First-principles data

pyrochlore Hf2La2O7 (Fd-3m, #227) | HSE06 hybrid DFT | calculated band gap: 6.04 eV [experiment: Hf2La2O7 (pyrochlore, Fd-3m): optical gap = 5.55 eV (film, indirect, annealed at 950 C, transmittance Tauc plot)]
GaN (P63/mmc, #194) | GW (G₀W₀@PBE) | calculated band gap: 2.34 eV [experiment: GaN (wurtzite, P63mc): band gap = 3.4 eV (optical)]
CdMgTe2 (P3m1) | HSE06@PBE | calculated band gap: 2.11 eV
Mo3WTe8 (Imm2, #44), -1.5% (010) biaxial strain | r2SCAN+rVV10 | calculated band gap: 0.79 eV
Sn2SSe, sheet, on the lattice of Ge2SSe | DFT-LDA | calculated band gap: 1.03 eV
SiO2 (P6222), +2% biaxial strain in the (10-10) plane | HSE06@PBE | calculated band gap: 7.38 eV [experiment: unstrained SiO2 (phase not stated): band gap = 9.0 eV (indirect)]
AgW4 (Fmmm, #69), +1.2% (001) biaxial strain | DFT (PBE) | calculated band gap: 0.00 eV
ZrNbRu2Si2 (Pm), at 4 GPa | vdW-DF-C09 | calculated band gap: 0.00 eV